First-principles data

RhSn2 (I4/mcm) by PBEsol → formation energy -0.46 eV per atom
Zr3B4 (Immm) by rSCAN (remark: doubtful: it includes the strain energy of another functional's geometry) → formation energy -0.89 eV per atom
TiRu (P4/mmm) by TPSS → formation energy -0.76 eV per atom [experiment: TiRu (Pm-3m): formation enthalpy = -154 kJ/mol (by calorimetry)]
CdZn2S2Se (Imm2) by PBEsol → formation energy -0.71 eV per atom
BaNiCu2 (R3m) by PBEsol → formation energy -0.01 eV per atom
GeSn4SeTe4 (I4mm) by optB88-vdW → formation energy -0.29 eV per atom
Sc4RhIn (P4/mmm) by PBEsol → formation energy -0.46 eV per atom
CdHgSTe (Pmm2) by PET-OMAD-S (machine-learned potential) → formation energy -0.30 eV per atom
HfV2C2N (P3m1) by PBEsol → formation energy -0.89 eV per atom
AuLi4 (I4/mmm) by MS-B86bl → formation energy -0.26 eV per atom
Zr6Cr3CuIr2 (Cmmm) by HSE06 (remark: doubtful) → formation energy -0.26 eV per atom
NaAcPH (P4/nmm) by r2SCAN → formation energy -0.95 eV per atom
SnPbSi2Te6 (P312) by BEEF-vdW → formation energy -0.17 eV per atom
Pb4Sn2SeTe5 (P3m1) by r2SCAN → formation energy -0.45 eV per atom
W2Sn2Te5Se3 (Pm) by HSE06 (remark: doubtful: it includes the strain energy of another functional's geometry) → formation energy -0.07 eV per atom
CaNiCuSi (P-6m2) by HSE06 (remark: doubtful: it includes the strain energy of another functional's geometry) → formation energy -0.42 eV per atom
grumiplucite (HgBi2S4) (C2/m) by HSE06 → formation energy -0.34 eV per atom
KLiS (P4/nmm) by HSE06 → formation energy -1.32 eV per atom
NaLiBe2P2 (P-3m1) by r²SCAN+rVV10 (remark: doubtful: it includes the strain energy of another functional's geometry) → formation energy -0.62 eV per atom
CdY2ScN (P4/mmm) by r²SCAN+D3(BJ)-ATM → formation energy -1.07 eV per atom
VAl (P2_1/m) by rev-vdW-DF2 → formation energy -0.23 eV per atom
ScHfRuNi (F-43m) by HSE06 → formation energy -0.66 eV per atom
WAu5 (R32) by LDA (remark: doubtful: it includes the strain energy of another functional's geometry) → formation energy 0.35 eV per atom
Cd2GeSiAs4 (I-4) by HSE06 → formation energy -0.18 eV per atom